{"compound": "β-F2Pb", "method": "DFT-PBEsol", "volume [Å³ per atom]": 17.1, "experimental value": "volume 17.38 Å³/atom (diffraction)"}
{"compound": "C2Ca3Sn2Zr3", "space_group": "P-4m2, No. 115", "system": "-1% equibiaxial strain in (100)", "method": "DFT-PBEsol", "lattice constant c [Å]": 9.276, "density [g/cm³]": 5.381, "mean distance to the nearest neighbour [Å]": 2.484, "shortest distance from C to its first shell of neighbours [Å]": 2.197, "longest distance from C to its first shell of neighbours [Å]": 2.440, "strain normal to the (100) plane [%]": 0.411}